First-principles data

Task: estimate the PBE0@PBE result for the (001) surface of diamond-cubic Ge (Fd-3m) (4.3 Å film, hydrogen-capped).
Answer: calculated energy band gap 3.86 eV

Task: estimate the GGA-PBEsol result for In1 O3 Sc1 (R3c, No. 161).
Answer: V/N 12.2 Å3/atom

Q: What does PET-OMat-S (machine-learned potential) give for Ge1 N8 Si4 Zr1 (Pm, No. 6)?
A: The V/N is 12.0 Å3/atom.

Q: What does GGA-PBE give for Mo1 Nb1 Pd2 Si2(100) (Pmn21, No. 31) (3.7 Å thin film)?
A: The average nearest-neighbor distance ⟨dNN⟩ is 2.446 Å, the geometric slab thickness excluding atomic radii is 2.799 Å and the minimum interatomic distance is 2.351 Å.

Task: estimate the PW91 result for O7 Sc2 Si1 Ti1 (Cm, No. 8) (remark: doubtful: it includes the strain energy of another functional's geometry).
Answer: heat of formation -3.31 eV/atom

Q: What does GGA-PBE give for HfSn3O8 (Cmmm)?
A: The lattice constant a is 6.823 Å, the cell length b is 6.846 Å and the c is 6.478 Å.

Q: What does GGA-PBEsol give for Mg1 Pb1 S1 Se1 (R3m, No. 160)?
A: The calculated largest Eg near the Fermi energy is 0.743 eV and the calculated HOMO-LUMO energy gap ΔEHL is 0.743 eV.

Q: What does r²SCAN give for the (110) surface of RuNiSi2 (P4/mmm) (8.2 Å film)?
A: The density of electronic states g(E) within roughly 0.2 eV on either side of the Fermi level is 0.522 states/eV per atom.

Task: estimate the GGA-PBE result for Ag1 Al2 Ni1(11-20) (R3m, No. 160) (7.1 Å thin film) (remark: doubtful).
Answer: density of electronic states g(E) within roughly 0.2 eV on either side of the Fermi level 0.707 states/eV per atom

Task: estimate the GGA-PBEsol result for a (001) film of LuS (about 11 Å thick).
Answer: electron work function 2.56 eV

Q: What does vdW-DF2 give for In2 O3(001) (C2/m, No. 12) (6.6 Å thin film)?
A: The ionization energy is 6.90 eV.
In the lab, In2 O3 (Ia-3) shows an ionisation energy of 8.15 eV.

Q: What does GGA-PBEsol give for Fe1 Ni1 Pd1 Pt1 (Pmmm, No. 47)?
A: The density of electronic states g(E) within roughly 0.4 eV on either side of the Fermi level is 0.950 states/eV per atom, the near-EF spin polarization is -49.95 %, the GH is 95.31 GPa, the polycrystalline Young's modulus (Hill) is 250.3 GPa, the largest atomic spin magnetic moment is 3.120 μB and the Hill-averaged Poisson ratio is 0.313.

Task: estimate the GGA-PBEsol result for Al5 As1 In2 Sb6 (Cm, No. 8).
Answer: lattice constant a 19.03 Å, cell length b 4.379 Å, c 10.69 Å, D_calc 4.697 g/cm^3, average nearest-neighbor distance ⟨dNN⟩ 2.632 Å and conventional unit cell angle β 111.8 °

Task: estimate the GGA-PBE result for the Sb_i^{0} defect in Al3 As2 Ga1 Sb2 (Amm2, No. 38) (32-atom supercell) (remark: doubtful).
Answer: cell spin magnetic moment 0.000 μB and largest atomic spin magnetic moment 0.000 μB

Q: What does LDA give for NiAs-type CrTe(11-20) (6.1 Å thin film)?
A: The magnetic moment is 1.70 μB/atom.

Task: estimate the HSE06@PBE result for CsCl-type CsI(110) (6.6 Å thin film).
Answer: calculated energy band gap 4.29 eV
As measured, bulk CsI (CsCl type, Pm-3m) has a band gap of 6.1 eV.

Task: estimate the r²SCAN result for the V_Sr^{0} defect (9-fold site) in O3 Sr1 Ti1 (P63/mmc, No. 194) (30-atom supercell) (remark: doubtful).
Answer: cell spin magnetic moment 1.997 μB

Q: What does SevenNet-0 (machine-learned potential) give for the V_O^{0} defect (site 2 of 4) in Ge1 O4 Si1 (P21, No. 4) (24 atoms per supercell, pure elements as reference)?
A: The formation energy is 3.45 eV.

Task: estimate the AM05 result for N3 Sc2 Y1(110) (I4/mmm, No. 139) (6.9 Å thin film).
Answer: electron affinity (EA) 2.83 eV

Task: estimate the GGA-PBEsol result for beta-PtI2(010) (17.0 Å thin film).
Answer: E_surf 0.45 J m⁻²

Task: estimate the GGA-PBE result for Cl1 Cs1 (Pm-3m, No. 221) (remark: doubtful: it includes the strain energy of another functional's geometry).
Answer: heat of formation -1.91 eV/atom
When it is measured, the formation enthalpy is -443.1 kJ/mol (298.15 K, evaluated thermochemical data).

Task: estimate the revPBE+D3(BJ) result for a neutral La interstitial in La2O3 (P-3m1) (under -1% of biaxial strain in the (0001) plane, 30-atom cell) (remark: doubtful: the moment doesn't fit the electron count, so bands are partly filled on this k-mesh).
Answer: cell spin magnetic moment 0.620 μB and largest atomic spin magnetic moment 0.053 μB

Q: What does r²SCAN give for a 2D sheet of Bi1 Sb1 Sn1 Te4 (R3m, No. 160) (1-layer slab) (remark: doubtful: it includes the strain energy of another functional's geometry)?
A: The heat of formation is -0.21 eV/atom.

Task: estimate the GGA-PBEsol result for CuNi3 (Pm-3m) (remark: doubtful).
Answer: magnetic moment 0.37 μB/atom